Task: estimate the DFT-PBE result for YLuSi2O7 in C2, No. 5.
Answer: shortest distance from O to its first shell of neighbours 1.640 Å and longest distance from O to its first shell of neighbours 1.650 Å

Task: estimate the PET-OMAD-S (machine-learned potential) result for ZrCd2 in I4/mmm, No. 139 ((001)-plane biaxial strain: +3%, cell clamped out of plane).
Answer: lowest optical phonon at the zone centre (negative if imaginary) 88.75 cm⁻¹

Task: estimate the DFT-PBEsol result for CdZnGe4O10 in Amm2, No. 38 (-2.4% equibiaxial strain in (001)).
Answer: mean in-plane stress, positive in tension -4.414 GPa

Q: What does DFT-PBE give for YSc2InN4 in P1, No. 1 (remark: doubtful: it includes the strain energy of another functional's geometry)?
A: The formation energy is -1.25 eV per atom.

Q: What does DFT (LDA) give for TiSe2 in P42/nmc, No. 137 (pressure: 8 GPa)?
A: The volume is 18.7 Å³ per atom.
When TiSe2 (P-3m1) at ambient pressure is measured, the volume is 21.80 Å³/atom (diffraction).

Q: What does DFT-PBEsol give for Ta2W3Ge5Si5 in Cm, No. 8?
A: The computed band gap is 0.00 eV.

Q: What does HSE06@PBE give for PbCdS2 in Cm, No. 8?
A: The computed smallest direct gap is 1.988 eV.

Q: What does DFT-PBEsol give for ZnSiO3 in Ibam, No. 72 ([100] axis strained uniaxially by +0.75%)?
A: The hole mass (harmonic mean over directions) is 1.611 m_e, the energy relative to the unstrained cell is 0.130 meV/atom and the uniaxial stress, positive in tension is 0.339 GPa.

Task: estimate the DFT-PBE result for ordered Sc0.5Ga0.5N in P3m1, No. 156 (-1% equibiaxial strain in (11-20)).
Answer: static dielectric constant 13.2

Task: estimate the DFT-PBEsol result for ordered In0.5Ga0.5N in P3m1, No. 156 (+3% equibiaxial strain in (0001)).
Answer: energy relative to the unstrained cell 20.56 meV/atom and mean in-plane stress, positive in tension 7.996 GPa

Q: What does PBE+D3(BJ) give for TlGaSeTe in P-6m2, No. 187?
A: The lowest optical phonon at the zone centre (negative if imaginary) is 18.22 cm⁻¹.

Q: What does DFT-PBE give for R8 Si in R-3, No. 148 (remark: doubtful)?
A: The elastic Debye temperature is 608.9 K.
Experimentally, Si (diamond type, Fd-3m) has a Debye temperature of 625 K.

Task: estimate the revPBE result for ScIn3B3 in R3m (+4.5% biaxial strain in the (0001) plane, other dimensions held).
Answer: computed band gap 0.00 eV

Task: estimate the PET-OMat-S (machine-learned potential) result for Mn4N in Pm-3m, No. 221 (+1.2% equibiaxial strain in (111)).
Answer: energy relative to the unstrained cell 2.930 meV/atom and mean in-plane stress, positive in tension 3.602 GPa

Q: What does DFT-r2SCAN give for HfTi6C7 in R-3m, No. 166 (-4.5% equibiaxial strain in (0001))?
A: The density of states within about 0.4 eV of the Fermi level is 0.140 states/eV per atom.

Q: What does HSE06@PBE give for a sheet of GeTe (+1% biaxial strain in its plane)?
A: The electron affinity is 3.26 eV.

Task: estimate the MACE-MPA-0 (machine-learned potential) result for Ba2YNi4O8 in Cmmm, No. 65.
Answer: volume 13.9 Å³ per atom

Task: estimate the DFT-PBEsol result for L12 PdAu3 in Pm-3m (+3% uniaxial strain along [001]).
Answer: volume 16.4 Å³ per atom

Task: estimate the HSE06@PBE result for Cd2SeTe in P3m1 (+0.75% biaxial strain in the (0001) plane).
Answer: computed band gap 0.86 eV

Q: What does DFT-r2SCAN give for LaPtSn in F-43m, No. 216 (in the unit cell of ThPtSn)?
A: The computed band gap is 0.00 eV.

Q: What does DFT (LDA) give for SnCdO2 in P4/nmm, No. 129?
A: The formation energy is -1.22 eV per atom.

Q: What does PBE+D3(BJ) give for 2H-WSe2 in P63/mmc (-2% biaxial strain in the (0001) plane)?
A: The volume is 19.2 Å³ per atom.
Experiment gives unstrained WSe2 (P63/mmc) a volume of 20.26 Å³/atom (diffraction).

Task: estimate the DFT-PBEsol result for ZrSiC2 in P63mc, No. 186.
Answer: hole mass (harmonic mean over directions) 0.650 m_e

Q: What does DFT (LDA) give for LaVSe4 in P-6m2?
A: The magnetic moment is 0.34 μB per atom.